First-principles data

Task: estimate the DFT-PBEsol result for Sn substituting for Ga (site 2 of 2) in GaAlN2 (P3m1) (1 in 8).
Answer: ΔE<sub>sub</sub> 3.3 eV

Task: estimate the DFT-PBE result for Zn2SnSiO6 (R3).
Answer: electron effective mass 0.26 m_e

Q: What does DFT-PBE give for the (010) surface of GaAlAsP (Cm) (11.8 Å film)?
A: The E<sub>vac</sub> − E<sub>CBM</sub> is 4.2 eV.

Q: What does DFT-PBEsol give for the (100) facet of MnP-type IrSi (11.1 Å thin film)?
A: The electron work function is 5.0 eV.
In the lab, IrSi (Pnma) shows a work function of 5.08 eV (photoemission in UHV).

Task: estimate the DFT-PBE result for the (110) surface of L10 NiFe (P4/mmm) (3.6 Å film).
Answer: average DOS within approximately ±0.2 eV of the Fermi level 1.060 states/eV per atom, spin polarization around the Fermi energy -67.98 % and maximum local spin moment 2.909 μB

Task: estimate the PET-MAD-S 1.6 (machine-learned potential) result for Ca<sub>3</sub>LaSn<sub>2</sub> (P-3m1, trigonal).
Answer: formation energy per atom -0.7 eV/atom

Task: estimate the DFT-PBEsol result for aragonite-type BLaO<sub>3</sub>.
Answer: V/N 12 Å³/atom
In the lab, it shows a volume of 12.52 Å³/atom (diffraction).

Task: estimate the DFT-PBEsol result for the (010) surface of ZrGeO4 (Cmmm) (6.7 Å film).
Answer: E<sub>vac</sub> − E<sub>CBM</sub> 5.7 eV

Q: What does DFT (LDA) give for the (001) facet of Cu<sub>4</sub>Pt (Immm, orthorhombic) (19.7 Å thin film)?
A: The average DOS within approximately ±0.2 eV of the Fermi level is 0.387 states/eV per atom.

Task: estimate the DFT-PBE result for the (110) facet of B1 LuSe (8.0 Å thin film).
Answer: average distance from each atom to its closest neighbor 2.777 Å, extent of the slab's atomic coordinates along the surface normal 6.215 Å and minimum interatomic distance 2.737 Å

Q: What does DFT-PBEsol give for a neutral Ti vacancy (next to 6 Al, 4 Ga and 2 Ti) in TiGaAl (I41md) (24-atom cell) (remark: doubtful: the average over energy may be far from the value at the Fermi level itself, and can even change the other way)?
A: The average DOS within approximately ±0.4 eV of the Fermi level is 0.427 states/eV per atom.

Task: estimate the revTPSS result for neutral arsenic on the phosphorus site (next to 4 Al) in Al<sub>4</sub>As<sub>2</sub>InP<sub>3</sub> (R3m, rhombohedral) (pure-element reservoirs, 40-atom supercell) (remark: doubtful: it includes the strain energy of another functional's geometry).
Answer: formation energy E<sub>f</sub> 0.2 eV

Q: What does LDA+U give for CaZnCu4O6 (Pmm2)?
A: The average DOS within approximately ±0.4 eV of the Fermi level is 0.302 states/eV per atom and the mixing enthalpy with respect to Pmmn CaCu<sub>2</sub>O<sub>3</sub> and Pmmn ZnCu<sub>2</sub>O<sub>3</sub> is -1.692 meV per atom.

Q: What does DFT-PBE give for the (010) facet of AlInN<sub>4</sub>ScY (Cm, monoclinic) (8.8 Å thin film)?
A: The average distance from each atom to its closest neighbor is 1.996 Å, the extent of the slab's atomic coordinates along the surface normal is 7.360 Å and the minimum interatomic distance is 1.838 Å.

Q: What does RPBE give for the (100) surface of HfTiN (Cmmm) (10.4 Å film)?
A: The electron work function is 3.4 eV.

Q: What does DFT-PBEsol give for gallium on the lithium site (next to 8 Li) in AuLi<sub>3</sub> (Fm-3m, cubic) (1-in-24 replacement) (remark: doubtful)?
A: The ΔE<sub>sub</sub> is -0.3 eV.

Task: estimate the HSE06@PBE result for a (110) thin film of Br<sub>6</sub>Cs<sub>2</sub>Pt (~8 Å thick, indexed on the ordered crystal's axes).
Answer: ionisation energy 7.2 eV

Task: estimate the DFT-r2SCAN result for the (010) facet of FeS<sub>2</sub>Se<sub>2</sub>Ti<sub>2</sub> (C2/m, monoclinic) (8.4 Å thin film) (remark: doubtful).
Answer: electron work function 4.8 eV

Q: What does DFT-HSE06 give for the (10-10) facet of wurtzite CSi (slab thickness 10.7 Å, H-passivated)?
A: The ionisation energy is 5.6 eV.

Q: What does DFT-r2SCAN give for selenium on the antimony site in CuPt-ordered AsIn<sub>2</sub>Sb (1-in-7 replacement)?
A: The ΔE<sub>sub</sub> is -0.4 eV.

Q: What does DFT-PBEsol give for the (010) facet of FeSb<sub>2</sub> (Pnnm, orthorhombic) (9.6 Å thin film) (remark: doubtful)?
A: The electron work function is 4.7 eV.

Q: What does PBE+D3 give for bromine on the sulfur site (site 3 of 5) in Cd<sub>8</sub>S<sub>5</sub>Se<sub>3</sub> (P3m1, trigonal) (1-in-15 replacement) (remark: doubtful: it includes the strain energy of another functional's geometry)?
A: The ΔE<sub>sub</sub> is 0.6 eV.

Task: estimate the DFT-PBE result for C substituting for N in ScN (I4/mmm) (under -3% of biaxial strain in the (001) plane, 1 in 16).
Answer: length of lattice vector a 3.094 Å, c-axis lattice parameter 4.627 Å, avg. dopant–NN distance (6 neighbors) 2.242 Å and change in cell volume per atom 0.557 %

Task: estimate the PET-MAD-S 1.6+D3(BJ) (machine-learned potential) result for LuO<sub>8</sub>V<sub>2</sub>Y (I-4m2, tetragonal) (remark: without LO-TO splitting).
Answer: highest optical phonon frequency at Γ 896 cm^-1

Q: What does DFT-PBE give for neutral magnesium on the zinc site in MgSeTeZn (P3m1, trigonal) (36-atom simulation cell)?
A: The calculated largest energy gap near the Fermi level is 0.601 eV and the calculated energy separation between the highest filled and lowest empty states is 0.601 eV.

Task: estimate the PBE+D3 result for boron on the silicon site in beta-N<sub>4</sub>Si<sub>3</sub> (P6<sub>3</sub>/m, hexagonal) (1-in-12 replacement) (remark: doubtful: it includes the strain energy of another functional's geometry).
Answer: ΔE<sub>sub</sub> 2.6 eV

Q: What does DFT (LDA) give for AlCNbSi (R3m, rhombohedral)?
A: The average DOS within approximately ±0.4 eV of the Fermi level is 0.292 states/eV per atom.

Task: estimate the PET-OMAD-S (machine-learned potential) result for Au<sub>2</sub>Mg<sub>5</sub>Zn<sub>5</sub> (Pm, monoclinic).
Answer: V/N 18 Å³/atom

Q: What does PET-OMat-S (machine-learned potential) give for β-O<sub>7</sub>V<sub>2</sub>Zn<sub>2</sub>?
A: The V/N is 13 Å³/atom.
In the lab, O7V2Zn2 (C2/m) shows a volume of 12.71 Å³/atom (diffraction).

Q: What does DFT (LDA) give for a sheet of TaSTe (R3m) (1 layer) (remark: doubtful)?
A: The electron work function is 5.1 eV.

Task: estimate the DFT-PBEsol result for the (11-20) facet of CoPd (P-6m2, hexagonal) (8.0 Å thin film).
Answer: average DOS within approximately ±0.2 eV of the Fermi level 1.223 states/eV per atom, spin polarization around the Fermi energy -75.18 % and maximum local spin moment 2.017 μB

Q: What does MACE-MPA-0+D3(BJ) (machine-learned potential) give for GeMgO<sub>3</sub> (C2/m, monoclinic) (remark: without LO-TO splitting)?
A: The highest optical phonon frequency at Γ is 803 cm^-1.
When GeMgO3 (R-3) is measured, the highest zone-centre phonon is 719 cm⁻¹ (powder, 293 K, Raman spectroscopy).